First-principles data

Measurements on unstrained AlN (zincblende, F-43m) find a band gap of 5.34 eV. PBE0+D4 gives zinc-blende aluminium nitride (uniaxially strained by +2% along [001], zero transverse strain) a calculated band gap of 5.18 eV.

PBE0@PBE gives Mg2SiGeO6 (R3) (+0.5% equibiaxial strain in (0001)) a calculated band gap of 7.52 eV.

When Si3N4 (Fd-3m) is measured, the band gap is 4.8 eV (cubic spinel, powder, soft X-ray absorption and emission spectroscopy). B3LYP gives gamma-trisilicon tetranitride (Fd-3m) a calculated band gap of 5.31 eV.

Measurements on La2O3 (P-3m1) find a band gap of 5.4 eV. PBE0 predicts that A-lanthanum sesquioxide has a calculated band gap of 6.08 eV.

PBE0@PBE predicts that Zn2Sn3O8 (C2/m) has a calculated band gap of 3.95 eV.

PBE0 predicts that BaCaTi2O6 (P4/mmm) (P4/mmm configuration, 33% heteroatomic pairs) has a calculated band gap of 3.96 eV.

GGA-PBE predicts that Pt8GeSi7 (Pm) (under uniaxial strain of -3% in the [001] direction) has a calculated band gap of 0.00 eV.

LDA predicts that HfTe2 (hafnium(IV) telluride) (P-3m1) (+2% equibiaxial strain in (0001)) has a calculated band gap of 0.00 eV.

GLLB-SC gives a 2D sheet of GeBi2Te4 a calculated band gap of 1.71 eV.

GGA-PBEsol gives ZrTi2Nb2N5 (R3m) a calculated band gap of 0.00 eV.

LDA predicts that a sheet of GeBiSbS4 (+1% biaxial strain in its plane) has a calculated band gap of 0.59 eV.

HSE06@PBE gives AlNbO4 (P21/c) (at 3 GPa) a calculated band gap of 3.59 eV.

When MnF2 (P42/mnm) is measured, the band gap is 9.0 eV (rutile). PBE+U predicts that rutile-type manganous fluoride (remark: not the ground state) has a calculated band gap of 2.14 eV.

HSE06@PBE predicts that Li2TaNbO6 (R3) has a calculated band gap of 5.46 eV.

In experiments on Li2O (Fm-3m), the optical gap is 6.6 eV (optical absorption). HSEsol predicts that Li2O (Pn-3m) has a calculated band gap of 4.12 eV.

HSE06@PBE predicts that Ba2HfO4 (I4/mmm) has a calculated band gap of 4.98 eV.